## triclinic MoHg3Mg8SbTe11 (P1, No. 1)
r²SCAN+rVV10 results
E_form: -0.58 eV per atom

## trigonal Zn2Cu6Os6Ru3NiH2 (P3m1, No. 156)
r²SCAN, for its lowest face results
E_surf: 0.25 J m-2
work function: 5.18 eV

## tetragonal TaInBe2N4 (I-42m, No. 121), (110)-oriented surface
r²SCAN+rVV10 results
valence band maximum below the vacuum level: 5.93 eV

## tetragonal HfY14CaON15 (P4/mmm, No. 123)
r²SCAN+rVV10 results
E_form: -2.10 eV per atom

## orthorhombic Sn4In4Cu3Ni8 (Amm2, No. 38)
DFT (r2SCAN) results
density: 8.85 g/cm^3
crystal binding energy relative to isolated atoms: 3.87 eV per atom
electronic density of states at the Fermi level N(E_F): 0.518 per eV per atom

## W2Mo2Si8H (Cmm2), no spin
DFT (r2SCAN) results
density: 7.95 g/cm^3
crystal binding energy relative to isolated atoms: 5.38 eV per atom
electronic density of states at the Fermi level N(E_F): 0.202 per eV per atom

## trigonal CuLuSeS (P3m1, No. 156)
DFT (PBEsol) results
theoretical minimum direct band gap: 1.47 eV

## monoclinic BiNa3O4 (P2/c, No. 13)
hybrid DFT (HSE06) results
theoretical minimum direct band gap: 2.73 eV
theoretical energy gap including spin-orbit interaction: 2.61 eV
experiment: band gap 2.61 eV (monoclinic, powder)

## rhombohedral Al4Pt3Ni (R3, No. 146)
DFT (r2SCAN) results
E_form: -0.99 eV per atom

## Dy2W3O12 (R-3c), (01-12) surface
DFT (r2SCAN) results
E_surf: 0.40 J m-2

## tetragonal In2Zn5Mg6Sb2O18F2 (I-4, No. 82)
DFT (r2SCAN) results
volume: 11.4 Å3/atom

## LaY7O12 (C2/c)
DFT (r2SCAN) results
density: 5.16 g/cm^3
signed distance to the hull of all other phases (positive above): 13 meV/atom
crystal binding energy relative to isolated atoms: 7.18 eV per atom

## triclinic CrBi30GdSe40S8 (P1, No. 1)
r²SCAN+rVV10 results
E_form: -0.45 eV per atom

## Ga3Al4SbAs6 (Imm2)
hybrid DFT (HSE06) results
magnetic moment: 0.00 μ_B/atom

## Mn3In2Cl8 (C2/m)
r²SCAN+rVV10 results
maximum atomic magnetic moment μ_max: 4.42 μ_B
saturation magnetization: 0.00 T
energy gain of the FM state over the most stable alternative spin configuration: -3 meV per magnetic atom

## Hf3GeSi5 (Cmcm), (021) surface
DFT (PBEsol) results
vacuum work function: 4.77 eV